Simulation summary

- Au3Zn2Al in Cmmm: DFT (PBEsol) average volume per atom 15 Å³/atom
- Al2PSb in Pmc21, at 6 GPa: DFT (PBEsol) average volume per atom 23 Å³/atom
- NiCu₂In₄ in R-3m, +1% isotropic strain within the (0001) plane: AM05 average volume per atom 19 Å³/atom
- ordered Cs₀.₅Na₀.₅Br in R-3m, external pressure of 3 GPa: PET-OMAD-S+D3(BJ) (machine-learned potential) average volume per atom 29 Å³/atom
- orthorhombic Ti₃Sn: BEEF-vdW average volume per atom 18 Å³/atom
- MgHgS2 in R3m: PET-OMAD-S+D3(BJ) (machine-learned potential) average volume per atom 23 Å³/atom
- CdAs2 in I4122: PET-OMAD-S (machine-learned potential) average volume per atom 25 Å³/atom
- In₅GaAsPSb₄ in Cm, -0.5% [100] uniaxial strain: PET-MAD-S 1.6 (machine-learned potential) average volume per atom 31 Å³/atom
- Mg₅ZnTe₆ in P-31m, -2% [0001] uniaxial strain: hybrid DFT (HSE06) average volume per atom 25 Å³/atom
- hcp Hf in P6₃/mmc: PET-MAD-S 1.6 (machine-learned potential) average volume per atom 23 Å³/atom; vs observed: volume = 22.35 Å³/atom (diffraction)
- PbZn₂Te₃ in Imm2: DFT (PBEsol) average volume per atom 33 Å³/atom
- wurtzite SiGe in P63mc, at 1 GPa: GFN1-xTB (tight binding) average volume per atom 23 Å³/atom
- CdTl₄P₄S in R3m, external pressure of 0.5 GPa: DFT-LDA average volume per atom 26 Å³/atom
- Ca₂Al₂S₂Se₃ in P-3m1: HSE06+D3 average volume per atom 25 Å³/atom
- CuSbSiTe4 in I-4: DFT (PBEsol) average volume per atom 31 Å³/atom
- DyYTi4Co4 in Cmmm: MACE-MPA-0 (machine-learned potential) average volume per atom 17 Å³/atom